α-quartz SiO2 [P3121]
functional: DFT-PBEsol
energy of formation: -2.88 eV/atom
lab value: formation enthalpy = -910.9 kJ/mol (298 K, Kubaschewski thermochemical tables)

ordered Cs0.75K0.25H [Pm-3m]
functional: DFT-PBEsol
energy of formation: -0.18 eV/atom

TiMg2SiO6 [R3]
functional: DFT-PBEsol
energy of formation: -2.95 eV/atom

NaO3Br [R3m]
functional: DFT-PBE
remark: doubtful: it includes the strain energy of another functional's geometry
energy of formation: -0.45 eV/atom
lab value: NaO3Br (P213): formation enthalpy = -334.1 kJ/mol, or -0.6925 eV/atom (298.15 K, National Bureau of Standards evaluation of thermochemical measurements)

TiTaC2 [I41/amd]
functional: DFT-PBE
remark: doubtful: it includes the strain energy of another functional's geometry
energy of formation: -0.83 eV/atom

SnCs2Br4Cl2 [I4/mmm]
functional: DFT-r2SCAN
energy of formation: -1.64 eV/atom

TaTiGe2 [P4/mmm]
functional: MACE-MPA-0 (machine-learned potential)
energy of formation: -0.17 eV/atom

ordered Ba0.25Sr0.75Cl2 [Pm-3m]
functional: DFT-PBE
energy of formation: -2.71 eV/atom